{"formula": "monoclinic barium strontium cadmium antimonide (Ba3SrCd2Sb4)", "sg": "Cm, #8", "xc": "HSE06", "average distance from Ba to its 5 nearest neighbors [Å]": 3.503, "average distance from Sr to its 5 nearest neighbors [Å]": 3.393}
{"formula": "rhombohedral silver aluminum sulfide (AgAlS2)", "sg": "R-3m, #166", "xc": "SOGGA", "calculated E_g^dir [eV]": 2.167, "experiment": "AgAlS2 (I-42d): band gap 3.19 eV (single crystal, 300 K, thermoreflectance)"}
{"formula": "tetragonal yttrium rhodium platinum boride (YRh2PtB)", "sg": "P4/mmm, #123", "xc": "r2SCAN", "volume per atom [Å³/atom]": 15}
{"formula": "SrCa4Mg", "sg": "P4/mmm", "xc": "PBEsol", "K_0 [GPa]": 18}